DFT results

- NaSe (No. 194): r2SCAN+rVV10 volume per atom 25 Å³/atom
- SnS (F-43m): r2SCAN+rVV10 volume per atom 33 Å³/atom [lab value: SnS (Pnma): volume = 24.31 Å³/atom (diffraction)]
- LuScSe2 (P4/mmm): r²SCAN volume per atom 21 Å³/atom
- Sr2TaO3N (No. 71): HSE volume per atom 15 Å³/atom